- LaRu₃Pb₂ (space group P6/mmm), at 3 GPa: PW91 density of states within about 0.2 eV of the Fermi level 1.121 states/eV per atom
- CoRuNi₂ (space group C2/m): PET-OMat-S (machine-learned potential) volume 11.6 Å³ per atom
- Si3C (space group P3m1): MEAM (force field) (remark: doubtful: it relaxed to a cell whose proportions differ from the given one's by over 8%) volume 15.1 Å³ per atom
- WVO4 (space group Cmmm): PBE density 7.598 g/cm³, mean distance to the nearest neighbour 1.968 Å, lattice constant a 6.646 Å, lattice constant b 6.855 Å, lattice constant c 2.867 Å, mean distance from the V site to its 6 nearest neighbours 1.998 Å
- α-PbO: GW (G0W0 from PBE) calculated band gap 1.81 eV; vs measured: band gap 1.9 eV (tetragonal alpha-PbO, optical measurement)
- SbSI (space group Pnma): HSE06@PBE calculated band gap 2.20 eV; vs measured: band gap 1.89 eV (paraelectric orthorhombic Pnma, single crystal, 300 K, optical absorption spectroscopy)
- CrPC (space group R3̄m), at 1 GPa: vdW-DF-C09 calculated band gap 0.00 eV
- MgCdSn4O6 (space group P3m1): revPBE hole mass (harmonic mean over directions) 1.735 m_e
- LuOF (space group R3̄m): PET-OMat-S (machine-learned potential) (remark: without LO-TO splitting) highest zone-center phonon 496 cm⁻¹
- Ti₂HfCN₂ (space group Immm): PET-OMat-S (machine-learned potential) volume 10.6 Å³ per atom
- WTiO4 (space group P-6m2), on the lattice of WMoO4: r2SCAN+D3(BJ)-ATM (remark: doubtful) density of states within about 0.2 eV of the Fermi level 0.137 states/eV per atom
- V₄CN₃ (space group Pmmm): MACE-MPA-0 (machine-learned potential) bulk modulus 304 GPa